Calculations on BaMnAu2 [P4/mmm] with MACE-MPA-0 (machine-learned potential) yield a volume per atom of 24.0 Å³/atom. With PET-MAD-S 1.6 (machine-learned potential), we obtain for cotunnite SrF2 a volume per atom of 14.8 Å³/atom. Experiment gives SrF2 (Fm-3m) a volume of 15.54 Å³/atom (diffraction). Calculations on ordered In0.5Ga0.5S [R3m, no. 160] with PBE+D3(BJ) yield a volume per atom of 23.7 Å³/atom. Calculations on HfGeO4 [F222] with SevenNet-l3i5 (machine-learned potential) yield a volume per atom of 12.6 Å³/atom. Experiment gives HfGeO4 (I41/a) a volume of 10.34 Å³/atom (diffraction). Calculations on ordered In0.5Ga0.5As [P3m1, no. 156] with GGA-PBE yield a volume per atom of 26.6 Å³/atom. With PET-MAD-S 1.6 (machine-learned potential), we obtain for Ba5Al9 [R-3m, no. 166] a volume per atom of 27.8 Å³/atom. With WC, we obtain for K3NaTe2O6 [P-3] a volume per atom of 18.1 Å³/atom. Calculations on ordered W0.75Mo0.25O3 [P4/mmm, no. 123] with GGA-PBEsol yield a volume per atom of 13.8 Å³/atom. Calculations on perovskite KZnF3 [Pm-3m] with r²SCAN+D3(BJ) yield a volume per atom of 13.1 Å³/atom. Experimentally, it has a volume of 13.29 Å³/atom (diffraction). Calculations on GaSbSTe2 [Imm2, no. 44] with PET-OMat-S (machine-learned potential) yield a volume per atom of 26.9 Å³/atom. Calculations on ZnSe [P4/nmm] with MACE-MPA-0+D3(BJ) (machine-learned potential) yield a volume per atom of 22.7 Å³/atom. As measured, ZnSe (F-43m) has a volume of 22.76 Å³/atom (diffraction). Calculations on Ni3Sn-type LaAl3 [P6_3/mmc, no. 194] with GGA-PBE yield a volume per atom of 22.3 Å³/atom. Calculations on ordered In0.5Ga0.5N [Cm, no. 8] with GGA-PBEsol yield a volume per atom of 13.3 Å³/atom. With GGA-PBE, we obtain for HfTiN [Pmn2_1, no. 31] a volume per atom of 14.0 Å³/atom. With GFN1-xTB (tight binding), we obtain for ordered In0.5Ga0.5P [Cm, no. 8] a volume per atom of 24.1 Å³/atom. With PET-MAD-S 1.6 (machine-learned potential), we obtain for CaHF [F-43m] a volume per atom of 13.3 Å³/atom.